Computed values

Formula  Symmetry  System  Theory  Remark  Result  experimental value
ordered AlAs0.5Sb0.5  R3m  under biaxial strain of -1% in the (11-20) plane  PBE  without LO-TO splitting  ω_max(Γ) 354 1/cm  -
ordered W0.25Mo0.75S0.25Se1.75  P3m1  -  rev-vdW-DF2  -  calculated direct band gap 0.945 eV  -
WTaN2  Cm  under biaxial strain of +1.6% in the (001) plane  r2SCAN  -  density of states N(E) averaged over approximately E_F ± 0.4 eV 0.405 states/eV per atom; strain energy E_s 9.603 meV atom⁻¹; avg. in-plane stress (+ = tension) 7.798 GPa  -
BiMgCsH6  P3m1  -  WC  -  calculated bandgap 2.38 eV  -
alpha-Si3N4  P31c  -  GFN1-xTB (tight binding)  -  electron effective mass 0.88 m_e  Si3N4 (amorphous): electron mass 0.5 m_e (film, approximate value)
Ru5GeSi2  P2/m  under biaxial strain of -3% in the (100) plane  RPBE  doubtful: the average over energy may be far from the value at the Fermi level itself, and can even change the other way  density of states N(E) averaged over approximately E_F ± 0.4 eV 0.727 states/eV per atom  -
Ti4Mo4C5  Cm  +1% biaxial strain in the (010) plane  PET-OMAD-S (machine-learned potential)  -  strain energy E_s 3.060 meV atom⁻¹; avg. in-plane stress (+ = tension) 4.142 GPa  -
AlTa8TiC6  P-6m2  -3% [11-20] uniaxial strain  PET-OMat-S (machine-learned potential)  -  strain energy E_s 13.14 meV atom⁻¹; uniaxial stress σ (positive in tension) -11.12 GPa  -
Sb2Se2Te  -  nanosheet, -1.6% equibiaxial in-plane strain  PBEsol  -  calculated direct band gap 0.978 eV  -
PtNi2  Immm  -  PBEsol  -  magnetization M 0.56 μ_B/atom  -
ordered Ga0.4Al0.6P0.8As0.2  R3m  -  MACE-MPA-0 (machine-learned potential)  -  min. optical phonon freq. at Γ (imag. as negative) 56.04 1/cm  -
WNb  Pm-3m  -  PBEsol  -  density of states N(E) averaged over approximately E_F ± 0.2 eV 0.567 states/eV per atom; average v_F 8.415 10⁵ m/s  -
CrWGe2Si2  Amm2  under biaxial strain of +1% in the (100) plane  PBE  -  a 4.553 Å; b lattice parameter 4.620 Å; unit-cell edge length c 8.040 Å; crystal density 8.587 g/cm^3; mean NN distance 2.596 Å; min. W–1NN distance 2.599 Å  -
ordered Mg0.5Zn0.5Ga2O4  F-43m  -  PBEsol  -  m_h* (harmonic average over directions) 2.357 m_e  -
MoTi3Si3Ge  Pm  -  PBE  -  density of states N(E) averaged over approximately E_F ± 0.2 eV 0.633 states/eV per atom  -
HfZr2VO8  Amm2  -  CHGNet 0.3.0 (machine-learned potential)  -  atomic volume 11.3 Å3/atom  -
SrC2N2S2  C2/c  under biaxial strain of -2% in the (001) plane  optB88-vdW  -  calculated bandgap 3.82 eV  -
half-Heusler BiNiY  F-43m  -  PBE  -  heat of formation -0.71 eV per atom  -
rock-salt tin telluride  -  -  HSE06  -  calculated bandgap 0.26 eV  band gap 0.18 eV (NaCl type, 300 K)
ZB gallium arsenide  -  -  MACE-MPA-0 (machine-learned potential)  -  bulk modulus B 65 GPa  bulk modulus 74.8 GPa (zincblende)
NiRu2Ge2Si  P3m1  -  PBEsol  -  atomic volume 12.9 Å3/atom  -
MoFeB2  Pmc21  +2% biaxial strain in the (100) plane  PBE  -  density of states N(E) averaged over approximately E_F ± 0.2 eV 0.638 states/eV per atom; spin polarisation of the electronic states near the Fermi level -40.96 %; maximum local spin moment 1.459 Bohr magnetons  -
rhodium  Fm-3m  -  PBE  -  atomic volume 14.2 Å3/atom  volume 13.75 Å³/atom (diffraction)
Zr2SrPbO6  I-42m  -  PBE  without LO-TO splitting  ω_max(Γ) 766 1/cm  -